DFT results

compound, symmetry, system, theory, remark, result, experiment
C5H12S4, "I-4, #82", -, rVV10, without LO-TO splitting, highest Γ-point phonon frequency 3025 cm-1, -
Co3CuAl4, "P2/m, #10", "+3.6% uniaxial strain along [001], other dimensions held", DFT (LDA), -, density of states within about 0.2 eV of the Fermi energy 0.533 states/eV per atom, -
CaZnSb2, "I4/mmm, #139", -, DFT-PBEsol, -, min. optical phonon freq. at Γ (imag. as negative) -43.98 cm-1, -
C20H19NO4, "P-1, #2", -1.2% biaxial strain in the (010) plane, rVV10, -, average volume per atom 9.3 Å³/atom, "unstrained C20H19NO4 (P-1): volume = 9.79 Å³/atom (173 K, diffraction)"
Co4AgAl5, "P4/mmm, #123", -, rev-vdW-DF2, doubtful: it includes the strain energy of another functional's geometry, ΔEf -0.51 eV atom⁻¹, -
ordered Mg0.25Hg0.75S, "R3m, #160", -, BLYP+D3(BJ), -, calculated minimum direct energy gap 0.193 eV, -
Rb2SrCdBi2, "P-4m2, #115", -, DFT-r2SCAN, -, average volume per atom 41.1 Å³/atom, -
antifluorite dimagnesium germanide, -, +1% uniaxial strain along [001], DFT-PBEsol, -, average volume per atom 21.6 Å³/atom, -
ordered AgZnAl0.5Ga0.5Se3, "P1, #1", "-4.5% uniaxial strain along [010], other dimensions held", r2SCAN+D3(BJ), -, hole effective mass (harmonic mean over directions) 0.817 m_0; elastic strain energy 15.95 meV atom⁻¹; σ_uniaxial (tensile > 0) -4.846 GPa, -
Ca3ZnO4, Amm2, -, DFT-PBEsol, doubtful, hole effective mass (harmonic mean over directions) 4.402 m_0, -
TiFeN, "P4/nmm, #129", -, DFT-PBEsol, -, magnetic moment 0.62 μB/atom, -
ordered Si0.25Ge0.75, "P3m1, #156", "+3% biaxial strain in the (0001) plane, other dimensions held", HSEsol, -, calculated band gap 0.34 eV, -